Cs2PbO3 (Cmc21, no. 36)
functional: GGA-PBE
lattice parameter a: 11.60 Å
cell length b: 7.901 Å
c-axis lattice parameter: 6.185 Å
theoretical density: 6.107 g/cm3
average nearest-neighbour interatomic distance: 2.436 Å
shortest center-to-vertex distance in the O coordination polyhedron: 2.061 Å
measured: a = 11.32, b = 7.84, c = 6.05 Å (on the paper's own axes)

Ba2SI2 (Ibam), +3% uniaxial strain along [010]
functional: GGA-PBE
lattice parameter a: 8.561 Å
cell length b: 13.90 Å
c-axis lattice parameter: 7.793 Å
theoretical density: 4.016 g/cm3
average nearest-neighbour interatomic distance: 3.232 Å
shortest center-to-vertex distance in the Ba coordination polyhedron: 2.989 Å

EuSrAl2O5 (P4/mmm, no. 123)
functional: PBE+U
lattice parameter a: 3.781 Å
c-axis lattice parameter: 7.708 Å

CuIn5Se8 (P-42m, no. 111)
functional: GGA-PBEsol
lattice parameter a: 5.752 Å
c-axis lattice parameter: 11.43 Å
theoretical density: 5.574 g/cm3
average nearest-neighbour interatomic distance: 2.526 Å
shortest center-to-vertex distance in the Cu coordination polyhedron: 2.415 Å
first-shell Cu bond distance (max.): 2.415 Å

AlGaMgO4 (R3m, no. 160), at 6 GPa
functional: GGA-PBEsol
lattice parameter a: 3.117 Å
c-axis lattice parameter: 25.01 Å
theoretical density: 4.380 g/cm3
average nearest-neighbour interatomic distance: 1.908 Å
shortest center-to-vertex distance in the Al coordination polyhedron: 2.008 Å
first-shell Al bond distance (max.): 2.014 Å

AuAl2Bi2 (C2/c, no. 15), -1% uniaxial strain along [001]
functional: GGA-PBEsol
lattice parameter a: 11.74 Å
cell length b: 6.266 Å
c-axis lattice parameter: 6.364 Å
theoretical density: 9.528 g/cm3
average nearest-neighbour interatomic distance: 2.693 Å
shortest center-to-vertex distance in the Al coordination polyhedron: 2.559 Å

KNaH2S2 (Pm, no. 6), -0.5% biaxial strain in the (001) plane
functional: GGA-PBE
remark: doubtful
lattice parameter a: 4.205 Å

Na3AgS2 (Ibam, no. 72), +0.5% biaxial strain in the (001) plane
functional: GGA-PBEsol
lattice parameter a: 6.388 Å
cell length b: 12.50 Å
c-axis lattice parameter: 6.871 Å
theoretical density: 2.917 g/cm3
average nearest-neighbour interatomic distance: 2.560 Å
shortest center-to-vertex distance in the S coordination polyhedron: 2.360 Å
measured: Na3AgS2 (Ibam): a = 6.38, b = 12.581, c = 6.896 Å (diffraction, on the paper's own axes)

Zn2AsBr (P2, no. 3), +1.6% biaxial strain in the (001) plane
functional: PBE+D3(BJ)
lattice parameter a: 7.157 Å
cell length b: 4.175 Å
c-axis lattice parameter: 9.303 Å
theoretical density: 5.118 g/cm3
average nearest-neighbour interatomic distance: 2.424 Å
shortest center-to-vertex distance in the As coordination polyhedron: 2.382 Å

BaTaNb2O6 (Cm)
functional: DFT-LDA
lattice parameter a: 7.305 Å
cell length b: 11.79 Å
c-axis lattice parameter: 2.944 Å
theoretical density: 7.857 g/cm3
average nearest-neighbour interatomic distance: 2.058 Å
∠(a, c) of the conventional cell: 90.12 °

In2Ga3AlP6 (Cm)
functional: GGA-PBE
lattice parameter a: 20.76 Å
cell length b: 3.993 Å
c-axis lattice parameter: 6.934 Å
theoretical density: 3.990 g/cm3
average nearest-neighbour interatomic distance: 2.409 Å
∠(a, c) of the conventional cell: 109.3 °

PbZnSSe (P3m1)
functional: PBE+D3(BJ)
lattice parameter a: 3.918 Å
c-axis lattice parameter: 15.19 Å
theoretical density: 6.311 g/cm3
average nearest-neighbour interatomic distance: 2.553 Å
shortest center-to-vertex distance in the Se coordination polyhedron: 2.762 Å
first-shell Se bond distance (max.): 2.806 Å

TiGeO4 (Cmmm, no. 65)
functional: GGA-PBE
lattice parameter a: 6.478 Å
cell length b: 6.505 Å
c-axis lattice parameter: 2.920 Å
theoretical density: 4.980 g/cm3
average nearest-neighbour interatomic distance: 1.930 Å
shortest center-to-vertex distance in the Ti coordination polyhedron: 1.945 Å

CdNi2Br6, sheet, -2% uniaxial strain in its plane, at right angles to a shortest lattice vector
functional: GGA-PBEsol
lattice parameter a: 3.722 Å
cell length b: 19.13 Å
average nearest-neighbour interatomic distance: 2.522 Å
thickness between the outermost atoms: 3.102 Å
shortest center-to-vertex distance in the Br coordination polyhedron: 2.468 Å
first-shell Br bond distance (max.): 2.736 Å

TaW2 (Fmmm, no. 69), +0.75% uniaxial strain along [010]
functional: GGA-PBE
lattice parameter a: 3.208 Å
cell length b: 4.616 Å
c-axis lattice parameter: 13.59 Å
theoretical density: 18.11 g/cm3
average nearest-neighbour interatomic distance: 2.749 Å
shortest center-to-vertex distance in the Ta coordination polyhedron: 2.802 Å

KNbSe3 (R3m, no. 160)
functional: r²SCAN
lattice parameter a: 7.230 Å
c-axis lattice parameter: 9.165 Å
theoretical density: 4.430 g/cm3
average nearest-neighbour interatomic distance: 2.631 Å
shortest center-to-vertex distance in the Nb coordination polyhedron: 2.384 Å
first-shell Nb bond distance (max.): 2.384 Å

Cd2ZnS2Se (P3m1, no. 156), +3.6% uniaxial strain along [11-20]
functional: GGA-PBE
lattice parameter a: 4.133 Å
c-axis lattice parameter: 10.10 Å
theoretical density: 4.698 g/cm3
average nearest-neighbour interatomic distance: 2.484 Å
shortest center-to-vertex distance in the Zn coordination polyhedron: 2.351 Å
first-shell Zn bond distance (max.): 2.550 Å

CoNi (R-3m, no. 166)
functional: GGA-PBEsol
lattice parameter a: 2.440 Å
c-axis lattice parameter: 12.04 Å
theoretical density: 9.433 g/cm3
average nearest-neighbour interatomic distance: 2.440 Å

Li2PdI6 (I4/mmm), at 0.5 GPa
functional: GGA-PBE
lattice parameter a: 8.552 Å
c-axis lattice parameter: 8.733 Å
theoretical density: 4.585 g/cm3
average nearest-neighbour interatomic distance: 2.953 Å
shortest center-to-vertex distance in the I coordination polyhedron: 2.668 Å
volume change: -2.838 %

cubic ZrO2 (Fm-3m), at 16 GPa
functional: GGA-PBEsol
lattice parameter a: 4.960 Å
theoretical density: 6.706 g/cm3
average nearest-neighbour interatomic distance: 2.148 Å
shortest center-to-vertex distance in the Zr coordination polyhedron: 2.148 Å
first-shell Zr bond distance (max.): 2.148 Å
volume change: -5.433 %
measured: ZrO2 (cubic, Fm-3m) at ambient pressure: density = 5.89 g/cm³ (single crystal); ZrO2 (fluorite, Fm-3m) at ambient pressure: a = 5.08 Å

Co2Cu3 (R-3m, no. 166)
functional: GGA-PBEsol
lattice parameter a: 2.470 Å
c-axis lattice parameter: 31.08 Å
theoretical density: 9.358 g/cm3
average nearest-neighbour interatomic distance: 2.470 Å
shortest center-to-vertex distance in the Cu coordination polyhedron: 2.470 Å
first-shell Cu bond distance (max.): 2.534 Å

Ta2O5 (Cmmm), -2% uniaxial strain along [010]
functional: GGA-PBE
lattice parameter a: 3.914 Å
cell length b: 12.88 Å
c-axis lattice parameter: 3.891 Å
theoretical density: 7.477 g/cm3
average nearest-neighbour interatomic distance: 1.944 Å
shortest center-to-vertex distance in the Ta coordination polyhedron: 1.899 Å
measured: unstrained Ta2O5 (phase not stated): density = 8.2 g/cm³ (printed as specific gravity)

Ni2InSb (Immm)
functional: GGA-PBE
lattice parameter a: 4.427 Å
cell length b: 4.696 Å
c-axis lattice parameter: 6.352 Å
theoretical density: 8.903 g/cm3
average nearest-neighbour interatomic distance: 2.716 Å

Ba2TiMoO6 (P4/mmm, no. 123)
functional: GGA-PBEsol
lattice parameter a: 3.990 Å
c-axis lattice parameter: 8.055 Å
theoretical density: 6.663 g/cm3
average nearest-neighbour interatomic distance: 2.156 Å
shortest center-to-vertex distance in the Ti coordination polyhedron: 1.995 Å
first-shell Ti bond distance (max.): 2.000 Å